Calculated properties

Task: estimate the Meep, on r²SCAN+U with the gap of HSE06 result for ScV2O4 [I41/amd].
Answer: polarization contrast ratio of the wire grid at a wavelength of 365 nm 3.9 dB and WGP transmittance T at λ = 365 nm 86 %

Task: estimate the r²SCAN+rVV10 result for HHgS [P2_1/c].
Answer: average volume per atom 19.7 A^3/atom

Task: estimate the r²SCAN+D4 result for Br2HfS2 [C2/m].
Answer: shear modulus 12 GPa and elastic modulus 30 GPa

Task: estimate the r²SCAN+U result for Fe3O8 [R-3m].
Answer: density ρ 4.12 g/cm3, signed distance to the hull of all other phases (positive above) 257 meV atom⁻¹ and total density of states (TDOS) at E_F 0.06 per eV per atom

Q: What does r²SCAN give for the (210) surface of As2NbNi [Pnma] (without spin polarization)?
A: The surface energy is 1.30 J/m^2.

Task: estimate the r²SCAN result for Al3IrSc3Si2 [P-62m].
Answer: shear modulus 89 GPa and elastic modulus 214 GPa

Q: What does r²SCAN give for the (100) surface of La12Ni6Zn [Im-3] (without spin polarization)?
A: The work function φ is 2.86 eV.

Q: What does r²SCAN+U give for manganese gallate (MnGa2O4) [Fd-3m]?
A: The site magnetic moment (max.) is 4.05 μ_B, the magnetization is 0.00 T and the energetic preference for ferromagnetism over the lowest-lying alternative ordering is -24 meV per magnetic atom.
Measurements on MnGa2O4 (Fd-3m) find an ordered moment of 3.6 μB (spinel, for Mn, Mn2+ on tetrahedral A sites, neutron diffraction).

Q: What does r²SCAN give for the (100) surface of Hf2Zn [I4/mmm]?
A: The work function φ is 3.66 eV.

Q: What does r²SCAN+rVV10 give for the (131) surface of Ga2SrTe4 [Cccm]?
A: The surface energy is 0.42 J/m^2.

Task: estimate the r²SCAN result for the (10-10) surface of CuGa3Ta2 [P6_3/mmc].
Answer: surface energy 1.81 J/m^2

Task: estimate the r²SCAN+rVV10 result for cubic hafnium(IV) nitride [I-43d].
Answer: bulk modulus B 234 GPa
In experiments on it, the bulk modulus is 227 GPa (cubic (c-Hf3N4)).

Q: What does PBEsol give for Nb2RuB2 [P4/mnc]?
A: The bulk modulus B is 289 GPa.

Task: estimate the r²SCAN result for Ir5Ta4 [Immm].
Answer: shear modulus 143 GPa and elastic modulus 369 GPa

Q: What does r²SCAN give for RbCr3S5 [C2/m] (remark: the magnetic order is undecided)?
A: The magnetic moment per atom is 0.00 μB per atom.

Task: estimate the r²SCAN result for zircon-type scandium vanadate.
Answer: pressure coefficient of the highest zone-center phonon frequency 5.59 cm⁻¹ per GPa, Grüneisen parameter γ of the highest Γ-point mode 0.98, Raman pressure coefficient ∂ω/∂p (highest-frequency Raman line) 5.59 cm⁻¹ per GPa, smallest zone-centre mode Grüneisen parameter γ_i (ω > 50 cm⁻¹) -7.77, bulk modulus B under hydrostatic conditions 164 GPa and frequency of the highest optical mode at q = 0 neglecting LO–TO splitting 938 cm-1
Measurements on it find a highest zone-centre phonon of 914.2 cm⁻¹ (powder, Raman).